crystal; space group; case; method; remark; result; experiment
tetragonal ordered Zr0.75Ti0.25O2; I-42m; -; r2SCAN; -; "optical dielectric constant 5.25; frequency of the softest optical mode at the Brillouin-zone center 103 cm^-1; highest Γ-point phonon frequency including LO–TO splitting 799 cm^-1"; -
orthorhombic ZrTaC; Pnma; -; r2SCAN; -; "D_calc 10.25 g cm⁻³; energy above the convex hull of competing phases 75 meV per atom; cohesive energy of the solid 7.74 eV atom⁻¹; total DOS at the Fermi energy 0.48 per eV per atom"; -
trigonal CaBe2P2; P-3m1; -; r2SCAN; -; volume per atom 16.0 A^3/atom; -
cubic Sc3ZrBN3; Pm-3m; -; r2SCAN; -; K0 193 GPa; -
tetragonal Fe2Ge3O8; P4_32_12; -; r²SCAN+U; -; net magnetic moment μ 0.00 μB/atom; -
Pr2Tb2ScSi4; P21/c; -; r2SCAN; "4f moments left out; the magnetic order is undecided"; "max. atomic moment 0.16 μ_B; saturation magnetization 0.05 T; absolute spin polarisation at the Fermi level 28 %; energy of the lowest non-ferromagnetic order relative to the ferromagnetic state 0.4 meV per magnetic atom"; -
trigonal Rb2Al2Sb2O7; P-3m1; -; HSE06; -; calculated lowest direct bandgap 4.79 eV; -
SrPdIn6; P4/mmm; -; r2SCAN; -; K0 54 GPa; -
powellite (calcium molybdate); -; -; r2SCAN; -; "shear modulus of elasticity 41 GPa; E 105 GPa"; shear modulus 39.9 GPa (powellite, single crystal, 298 K, isotropic average), Young's modulus 103 GPa
monoclinic TiGeSi(11-1) surface; C2/c; -; r2SCAN; -; electron work function 4.43 eV; -
orthorhombic NbCo2B4; Immm; -; r2SCAN; -; "D_calc 7.19 g cm⁻³; energy above the convex hull of competing phases 10 meV per atom; cohesive energy of the solid 6.26 eV atom⁻¹; total DOS at the Fermi energy 0.24 per eV per atom"; -
orthorhombic Ce2Ni2Zn(001) surface; Immm; -; r2SCAN; -; surface energy 1.12 J/m2; -
Y6NbO12; R-3; neutral O vacancy, O-rich; r2SCAN; -; E_f -0.04 eV; -
Sm10Te19; P42/n; -; HSE06; 4f levels left out; calculated energy band gap 0.14 eV; -
monoclinic Fe4Ir3(11-1) surface; C2/m; -; r2SCAN; -; electron work function 4.24 eV; -
monoclinic Sc8As4S3; C2/m; -; r2SCAN; -; heat of formation -1.69 eV atom⁻¹; -
orthorhombic Bi2MoO6(111) surface; Cmce; -; band alignment in G0W0 (on r²SCAN's bands); "a learned potential puts a cut that couldn't be used 0.08 J/m² lower; the crystal distorts in a learned potential"; "E_vac − E_VBM at the G0W0 level 6.94 eV; G0W0 electron affinity 5.93 eV; G0W0 driving force for photocatalytic hydrogen evolution at pH 7 -1.91 eV; depth of the G₀W₀ valence band maximum below the water oxidation level at pH 7 1.69 eV; limiting driving force for water splitting at pH 7 on the most stable surface (G0W0) -1.91 eV"; -
rhombohedral ZrVC2(10-14) surface; R-3m; -; r2SCAN; -; surface energy 1.37 J/m2; -
monoclinic AgCr3O8; C2/m; -; r²SCAN+rVV10; -; "max. atomic moment 2.24 μ_B; saturation magnetization 0.00 T; energy of the lowest non-ferromagnetic order relative to the ferromagnetic state -9 meV per magnetic atom"; -
CaV4O10; P-1; -; r²SCAN+U; -; K0 100 GPa; -
yttrium gallium garnet (Y3Ga5O12); -; H in an interstitial position; the study of a defect (r²SCAN, against HSE06's band edges); -; mid-gap defect formation energy in the most favourable chemical-potential limit 0.61 eV; -
La2Zr2O7; Fd-3m; -; an estimate of Ce³⁺'s light (PBEsol ΔSCF and a learned potential's force constants); -; "Ce(III) luminescence Stokes shift (est.) 0.13 eV; predicted full width at half maximum of each of the two Ce³⁺ emission sub-bands at 300 K 150 meV"; -
tetragonal MgAl2GeN4; I-42m; -; r2SCAN; -; volume per atom 11.0 A^3/atom; -
triclinic MgV5O10; P-1; -; r2SCAN; -; heat of formation -2.71 eV atom⁻¹; -
monoclinic LaIn3S6; P2_1/m; -; HSE06; -; calculated energy band gap 1.97 eV; -
Ti3Ir2In3; P-62m; -; r2SCAN; -; K0 150 GPa; -
Rh4Ga13; C2/m; -; r2SCAN; -; net magnetic moment μ 0.00 μB/atom; -
monoclinic Ho2IrGa3; Cm; -; r2SCAN; -; K0 102 GPa; -
triclinic cadmium pyroborate; P-1; neutral O vacancy, O-rich; r2SCAN; -; E_f 5.10 eV; -
tetragonal Zn2GeSiAs4; I-4; -; HSE06; -; calculated energy band gap 1.41 eV; -
orthorhombic Bi2Al4O9; Pbam; -; r²SCAN (on a learned potential's structures, which DFT didn't relax again where its forces were small, with any size correction from that potential's own relaxations); here with no correction for the supercell's size; diffusion barrier of oxygen vacancies along the easiest route 1.39 eV; -
hexagonal niobium ditelluride; P6_3/mmc; -; r²SCAN+D4; -; "D_calc 6.82 g cm⁻³; energy above the convex hull of competing phases -52 meV per atom; total DOS at the Fermi energy 0.29 per eV per atom"; NbTe2 (hexagonal): density 7.62 g/cm³